Simulation summary

r²SCAN run on Ca2 Pt1 Sn1 [#36] finished: mean atomic volume = 25.2 Å³ per atom
r²SCAN run on wurtzite cadmium telluride [#186] finished: mean atomic volume = 35.3 Å³ per atom [measured: CdTe (F-43m): volume 34.01 Å³/atom (diffraction)]
BLYP run on double perovskite Cs₂NaYBr₆, under biaxial strain of -0.8% in the (001) plane finished: mean atomic volume = 38.3 Å³ per atom [measured: unstrained Cs2NaYBr6 (Fm-3m): volume 36.12 Å³/atom (diffraction)]
GGA-PBEsol run on Co4 Nb1 Ru1 [#216], under biaxial strain of +0.75% in the (111) plane finished: mean atomic volume = 12.0 Å³ per atom
GGA-PBEsol run on Eu1 Ga1 Ni2 [#194] finished: mean atomic volume = 17.4 Å³ per atom
PET-OMat-S (machine-learned potential) run on Cu1 Mg1 Se4 Zn2 [#121], uniaxial strain ε = +1% along [100] finished: mean atomic volume = 23.7 Å³ per atom
optB86b-vdW run on carbon dioxide (CO₂) [#60] finished: mean atomic volume = 14.3 Å³ per atom [measured: CO2 (Pa-3): volume 14.82 Å³/atom (150 K, diffraction)]
r2SCAN+D3(BJ)-ATM run on cubic copper nitride, under biaxial strain of +1.6% in the (110) plane finished: mean atomic volume = 13.6 Å³ per atom [measured: unstrained Cu3N (Pm-3m): volume 13.87 Å³/atom (diffraction)]